We ran vdW-DF-cx on AgCu2Sn [P3m1] (remark: doubtful) and found that its density of states within about 0.2 eV of the Fermi level is 0.317 states/eV per atom.

When KLuS2 [R-3m] (-3% biaxial strain in the (10-10) plane) is calculated with PET-OMat-S+D3(BJ) (machine-learned potential), the volume is 23.0 Å³/atom. As measured, unstrained KLuS2 (R-3m) has a volume of 24.61 Å³/atom (301 K, diffraction).